First-principles data

Task: estimate the DD-r2SCANH result for an I dopant on a Te site (ITe) in Ag2ZnSiTe4 [I-4] (substituted fraction x = 1/20) (remark: doubtful).
Answer: computed widest gap near the Fermi level 0.958 eV

Task: estimate the r2SCAN+rVV10 result for a neutral In vacancy (site 5 of 5) in In5Ga3Te4Se4 [Cm] (48-atom cell) (remark: doubtful: the moment doesn't fit the electron count, so bands are partly filled on this k-mesh).
Answer: computed widest gap near the Fermi level 0.445 eV and computed gap between filled and empty levels 0.000 eV

Task: estimate the HSE06 result for Fe substituting for Ru in RuAgF6 [P-31c] (1 in 6).
Answer: computed widest gap near the Fermi level 0.986 eV, computed gap between filled and empty levels 0.986 eV, net spin moment of the cell 18 μB and largest spin moment on one atom 3.378 μB

Task: estimate the HISS result for Rh substituting for Co in a sheet of CoAlCl6 (1 in 4).
Answer: computed widest gap near the Fermi level 4.072 eV and computed gap between filled and empty levels 4.072 eV

Q: What does HSE06 give for P substituting for S (site 7 of 8) in MgZn3S4 [P3m1] (1 in 24)?
A: The computed widest gap near the Fermi level is 2.458 eV, the computed gap between filled and empty levels is 0.000 eV, the net spin moment of the cell is 1 μB and the largest spin moment on one atom is 0.320 μB.
Experimentally, Zn0.75Mg0.25S (alloy, P63mc) has a band gap of 3.95 eV (film, 300 K, optical transmission).

Task: estimate the RS-DDH+SOC result for the neutral Sn vacancy (VSn) (site 2 of 2) in Sn4PtS10 [P-3m1] (45-atom supercell).
Answer: computed widest gap near the Fermi level 0.873 eV and computed gap between filled and empty levels 0.873 eV

Q: What does HISS give for a Ga dopant on a Si site (GaSi) in SiWO5 [C2/c] (substituted fraction x = 1/4) (remark: doubtful)?
A: The computed widest gap near the Fermi level is 4.306 eV.

Task: estimate the HISS result for a Hg dopant on a Cd site (HgCd) (next to 4 Te) in Mg2Cd2SeTe3 [R3m] (substituted fraction x = 1/8).
Answer: computed widest gap near the Fermi level 1.723 eV and computed gap between filled and empty levels 1.723 eV

Task: estimate the PBEsol result for a Cs dopant on a K site (CsK) in KSrSb [P63/mmc] (substituted fraction x = 1/16).
Answer: computed widest gap near the Fermi level 0.483 eV and computed gap between filled and empty levels 0.483 eV

Task: estimate the DD-RSH-CAM result for a neutral O vacancy in NaCd2GaO4 [I-42m] (40-atom cell).
Answer: computed widest gap near the Fermi level 3.209 eV and computed gap between filled and empty levels 3.209 eV

Q: What does HSE06+D3(BJ) give for a neutral In vacancy (site 3 of 5) in In5GaSe4S2 [P3m1] (36-atom cell)?
A: The computed widest gap near the Fermi level is 0.370 eV and the computed gap between filled and empty levels is 0.000 eV.

Q: What does HSE06 give for a neutral Y-on-In antisite (YIn) (site 2 of 3) in YIn6GaN8 [P-42m] (32-atom supercell)?
A: The computed widest gap near the Fermi level is 1.366 eV and the computed gap between filled and empty levels is 1.366 eV.

Task: estimate the HSE06 result for As substituting for N in MgCN2 [R-3m] (1 in 32).
Answer: computed widest gap near the Fermi level 4.066 eV and computed gap between filled and empty levels 4.066 eV

Q: What does DD-RSH-CAM give for a neutral Na-on-Li antisite (NaLi) in NaLiBa2H6 [P4/mmm] (40-atom supercell)?
A: The computed widest gap near the Fermi level is 3.832 eV and the computed gap between filled and empty levels is 3.832 eV.

Q: What does HSE06 give for a Zn dopant on a Be site (ZnBe) in bromellite (beryllium oxide) (substituted fraction x = 1/36)?
A: The computed widest gap near the Fermi level is 8.789 eV and the computed gap between filled and empty levels is 8.789 eV.
As measured, undoped BeO (P63mc) has a band gap of 10.6 eV.

Q: What does HSE06 give for Mg2Cd4SeTe5 [P3m1]?
A: The computed widest gap near the Fermi level is 1.480 eV and the computed gap between filled and empty levels is 1.480 eV.

Task: estimate the HSE06 result for LaCrP2O8 [P-3].
Answer: computed widest gap near the Fermi level 5.393 eV, computed gap between filled and empty levels 5.393 eV and largest spin moment on one atom 2.852 μB

Q: What does MS1 give for Ti substituting for Bi in YCd2BiO6 [R3] (1 in 4)?
A: The computed widest gap near the Fermi level is 1.256 eV and the computed gap between filled and empty levels is 0.000 eV.

Task: estimate the AM05 result for ZnN6 [C2].
Answer: computed widest gap near the Fermi level 3.527 eV and computed gap between filled and empty levels 3.527 eV

Task: estimate the HSE06 result for Sc5AlN6 [Pmmm].
Answer: computed widest gap near the Fermi level 1.167 eV and computed gap between filled and empty levels 1.167 eV

Q: What does HSE06 give for K3SeO4F [I4/mcm]?
A: The computed widest gap near the Fermi level is 6.200 eV and the computed gap between filled and empty levels is 6.200 eV.

Task: estimate the rVV10 result for Ge substituting for O in AgNCO [Cmcm] (1 in 8) (remark: doubtful).
Answer: computed widest gap near the Fermi level 0.651 eV
Measurements on undoped AgNCO (Cmcm) find an optical gap of 4.0 eV (optical).

Task: estimate the r2SCAN result for a S dopant on an O site (SO) in cesium auride oxide (Cs3AuO) [P63/mmc] (substituted fraction x = 1/6).
Answer: computed widest gap near the Fermi level 1.765 eV and computed gap between filled and empty levels 1.765 eV

Task: estimate the r2SCAN result for a neutral Th-on-Ra antisite in RaThN2 [P63/mmc] (32-atom cell).
Answer: computed widest gap near the Fermi level 0.921 eV and computed gap between filled and empty levels 0.000 eV